Computed values

Crystal, Symmetry, System, Theory, Remark, Theoretical E_gap [eV], observed
CsRbK2Zn2O4, Amm2, -, DFT (PBEsol), -, 1.9, -
tetragonal Ba1 Ca2 Cu1 La1, "P4/mmm, No. 123", -, DFT (PBEsol), -, 0.0, -
tetragonal Bi2 O1 S2, "P4/nmm, No. 129", shear strain of +4.5% between the [001] and [100] directions, HSE06+D3, -, 1.1, "unstrained Bi2 O1 S2 (tetragonal layered, CeOBiS2 type, P4/nmm): band gap = 0.99 eV (powder, diffuse reflectance)"
cubic F6 Mg1 Ti1, "Fm3̄m, No. 225", -, DFT (PBEsol), -, 4.6, -
rock-salt GaN, Fm-3m, "+2% uniaxial strain along [001], other dimensions held", HSE06 hybrid DFT, -, 1.6, unstrained GaN (P63mc): band gap = 3.5 eV (bulk)
double perovskite Ca₃WO₆, -, -, HSE06 hybrid DFT, -, 4.7, "band gap = 3.6 eV (powder, diffuse reflectance)"
Mg2BrI3, Pm, "+3% uniaxial strain along [010], other dimensions held", DD-r2SCANH, -, 5.8, -
hexagonal ordered Cd₀.₅Zn₀.₅S₀.₅Se₀.₅, "P6̄m2, No. 187", -, r2SCAN meta-GGA, -, 0.7, "Cd0.5Zn0.5S0.5Se0.5 (wurtzite, P63mc): band gap = 2.43 eV (film, 300 K, optical transmission)"
tetragonal Ru1 Zn2 Zr3, "P4/mmm, No. 123", -, PBEsol+DMFT, -, 0.0, -
monoclinic ordered AuAlS₁.₅Se₀.₅, "C2, No. 5", -, HSE06 hybrid DFT, -, 2.7, -
hexagonal Au3 Ga2 Sr1, "P6/mmm, No. 191", -, optB86b-vdW, -, 0.0, -
TaNbSSe3, P3m1, -, rVV10, -, 0.0, -
tetragonal Li1 Rb1 Te1, "P4/nmm, No. 129", -, HSE06 hybrid DFT, -, 3.1, -
HfPd6Cd, P4/mmm, -, HSE06 hybrid DFT, -, 0.0, -
monoclinic C1 O2, "C2, No. 5", -3% (001) biaxial strain, HSE06 hybrid DFT, -, 10.1, -
trigonal ordered In₀.₂₅Ga₀.₇₅P₀.₇₅Sb₀.₂₅, "P3m1, No. 156", "(112̄0) plane strained biaxially by +1.6%, remaining dimensions unchanged", HSEsol+SOC, doubtful: so small a gap may close between the k-points, 0.1, -
chalcopyrite MgSiSb₂, -, -, HSE06 hybrid DFT, -, 1.5, -
La2YFeRu2Si6, C2, -, r2SCAN meta-GGA, -, 0.0, -
monoclinic Al3 V2, "C2/m, No. 12", under uniaxial strain of -2% in the [001] direction, MN15-L, -, 0.0, -
tetragonal Bi2 Ca1 Cs2 Mg1, "P4̄m2, No. 115", -, r2SCAN+D3(BJ), -, 1.0, -
triclinic Br1 Ca1 Cl5 Mn1, "P1, No. 1", -, DFT-LDA, -, 1.1, -
cubic Hg1 Mg2 Pb1, "Fm3̄m, No. 225", in the Mg₂HgGe lattice, HSE06 hybrid DFT, -, 0.0, -
monoclinic Ga1 Nb1 O4, "C2/m, No. 12", -, HSE06 hybrid DFT, -, 5.1, -
rhombohedral Be2 S1 Se4 Zn3, "R3m, No. 160", -, r2SCAN0, -, 4.1, -